trigonal Zn3Mg3TeS2Se3 [P31m] by LDA => calculated E_g^dir 1.805 eV
orthorhombic GaB3N2P2 [Pmm2], at 8 GPa by HSE06 => calculated E_g^dir 1.401 eV
CdHgSnS4 [I-4] by PBEsol => mass density 5.390 g cm⁻³, average nearest-neighbor distance 2.454 Å, a 5.559 Å, unit-cell parameter c 11.17 Å, ⟨d⟩ from the S site to its 3 NNs 2.502 Å
trigonal ordered MoSe1.5Te0.5 [P3m1] by GW (G₀W₀@LDA) (remark: doubtful) => calculated E_g 0.6 eV [experimental value: MoSe1.5Te0.5 (alloy, P63/mmc): optical gap 1.42 eV (1 layer, photoluminescence peak)]
FeB-type titanium monosilicide, -0.75% uniaxial strain along [001] by AM05 => calculated E_g 0.0 eV [experimental value: unstrained TiSi (Pnma): band gap 0 eV (metallic, no gap)]
cubic IrLiCs2C6N6 [Fm-3m], +3.6% biaxial strain in the (001) plane, other dimensions held by PBEsol => calculated E_g^dir 5.577 eV
WSTe [Pm], +2% biaxial strain in the (001) plane by PBE0@PBE => calculated E_g 1.3 eV
cubic AgNi4Er [F-43m], -1.5% biaxial strain in the (001) plane, other dimensions held by PBEsol (remark: doubtful) => net magnetic moment μ 0.6 Bohr magnetons per atom
B1 hafnium(IV) carbide, +1.5% uniaxial strain along [001], other dimensions held by WC => D(E) averaged from about 0.2 eV below to about 0.2 eV above E_F 0.146 states/eV per atom
CoAl2O4 [Fd-3m] by PBEsol => net magnetic moment μ 0.0 Bohr magnetons per atom
trigonal Al2B4N5P [P3m1] by LDA => harmonic average of the effective mass of holes over crystal directions 0.203 mₑ
monoclinic ordered InSe0.625S0.375 [Pm] by PBE+D3(BJ) => atomic volume 28 Å^3/atom
monoclinic MoW2Si6 [C2/m], +0.5% biaxial strain in the (010) plane by PBEsol => D(E) averaged from about 0.2 eV below to about 0.2 eV above E_F 0.089 states/eV per atom, E_strain 1.065 meV atom⁻¹, average in-plane normal stress (+ tensile, − compressive) 2.623 GPa
TaS2, sheet, -0.8% biaxial strain in its plane by PBE (remark: without LO-TO splitting) => highest optical phonon frequency at Γ 387 cm^-1
orthorhombic aluminium antimonide [Cmcm], +3% uniaxial strain along [010], other dimensions held by PBEsol => average nearest-neighbor distance 2.809 Å, minimum first-shell distance around Sb 2.809 Å, longest Sb–neighbour distance in the first coordination sphere 2.851 Å
monoclinic AlGaIn2P4 [Cm] by GFN1-xTB (tight binding) => atomic volume 24 Å^3/atom
SiO2 [C2/c] by revPBE+D3(BJ) (remark: doubtful: it includes the strain energy of another functional's geometry) => ΔH_f -2.7 eV/atom [experimental value: SiO2 (phase not stated): formation enthalpy -910.9 kJ/mol (298 K)]
monoclinic ordered Cd0.25Mg0.75O [Cm] by PET-OMat-S (machine-learned potential) (remark: without LO-TO splitting) => highest optical phonon frequency at Γ 532 cm^-1
orthorhombic BiSbSe3 [Pnma], -2% uniaxial strain along [010] by HSE06@PBE => calculated E_g 1.1 eV
tetragonal SnZrBa2O6 [P4/mmm] by PBEsol (remark: doubtful) => harmonic average of the effective mass of holes over crystal directions 1.311 mₑ
hexagonal ReMoSe4 [P-6m2] by rev-vdW-DF2 => atomic volume 20 Å^3/atom
orthorhombic RuZrPbSnO6 [Imm2] by PBEsol => D(E) averaged from about 0.2 eV below to about 0.2 eV above E_F 0.313 states/eV per atom, spin polarisation near the Fermi level -70.54 %, largest single-site spin moment (m_max) 1.334 Bohr magnetons
monoclinic Au2PTe3I2 [Pm], +1% biaxial strain in the (001) plane by PBE => longest Te–neighbour distance in the first coordination sphere 2.836 Å, lattice strain perpendicular to the (001) planes -1.106 %
CuGaSTe [R3m], -1% uniaxial strain along [0001] by PBEsol => atomic volume 22 Å^3/atom